compound & space group & system & method & remark & result & expt. \\
\hline
K2NiF4-type potassium tetrafluorocobaltate(II) & - & - & AM05 & - & DOS within ~0.2 eV of E$_{F}$ 0.703 states/eV per atom; spin polarization near E$_{F}$ -99.98 %; maximum local spin moment 2.665 Bohr magnetons & - \\
h-BN & P63/mmc & +0.8% uniaxial strain along [1-100] & GFN1-xTB (tight binding) & - & lowest Γ-point phonon frequency excluding acoustic modes (imaginary reported as negative) 18.54 cm⁻¹ & - \\
MnTi2O4 & Fd-3m & +2% uniaxial strain along [001] & PBEsol & - & total magnetic moment per atom 0.53 Bohr magnetons per atom & - \\
CuFeC2O6 & R-3 & -1.5% biaxial strain in the (0001) plane & r2SCAN & - & maximum local spin moment 1.413 Bohr magnetons & - \\
SiSbAsO$_{7}$ & P6$_{3}$ & P = 20 GPa & PBE & doubtful & c-axis length 11.96 Å & - \\
BaCdAsF & P4/nmm & - & PBE0@PBE & - & calculated E$_{g}$ (direct) 2.359 eV & - \\
SnBi$_{2}$Se$_{4}$ & Fmmm & - & LDA & - & DOS within ~0.4 eV of E$_{F}$ 0.310 states/eV per atom & - \\
ordered Mg$_{0.75}$Zn$_{0.25}$O & Cmmm & (001) biaxial strain, ε$_{∥}$ = +2.4%, ε$_{⊥}$ = 0 & AM05 & - & elastic strain energy 12.49 meV atom⁻¹; direction-averaged in-plane stress σ$_{ip}$ (positive for tension) 8.401 GPa & - \\
TaMoIn$_{6}$ & P4/mmm & - & SevenNet-l3i5 (machine-learned potential) & - & lowest Γ-point phonon frequency excluding acoustic modes (imaginary reported as negative) -47.54 cm⁻¹ & - \\
KTiOTe & Pmm2 & -1% biaxial strain in the (010) plane & PBE & - & average volume per atom 27.3 Å³/atom & - \\
BAl$_{3}$N$_{2}$P$_{2}$ & Pm & - & PBE & - & average B-site bond length (2 nearest neighbors) 1.587 Å & - \\
MoSSe & - & sheet, +3% biaxial strain in its plane & PET-MAD-S 1.6 (machine-learned potential) & - & elastic strain energy 22.89 meV atom⁻¹; avg. in-plane σ$_{2D}$ (tension > 0) 3.771 N/m & - \\
tetragonal ruthenium sesquisilicide & - & - & SevenNet-l3i5 (machine-learned potential) & - & average volume per atom 14.0 Å³/atom & volume = 13.47 Å³/atom (diffraction) \\
CoCu2Al3 & P4/mmm & - & EAM (force field) & doubtful: it relaxed to a cell whose proportions differ from the given one's by over 8% & elastic stiffness c11 30.80 GPa; elastic stiffness c12 80.22 GPa; elastic stiffness c13 80.15 GPa; elastic stiffness c33 161.2 GPa; elastic stiffness c44 41.52 GPa & - \\
InPb2NbO6 & P4/mmm & - & PBEsol & doubtful & harmonic mean of the directional hole effective masses 0.660 m₀ & - \\
PtLiSi & F-43m & (001) biaxial strain, ε = +2% & AM05 & - & DOS within ~0.2 eV of E$_{F}$ 0.440 states/eV per atom; Fermi velocity averaged over the Fermi surface 8.246 10⁵ m/s; elastic strain energy 3.775 meV atom⁻¹; direction-averaged in-plane stress σ$_{ip}$ (positive for tension) 2.030 GPa & - \\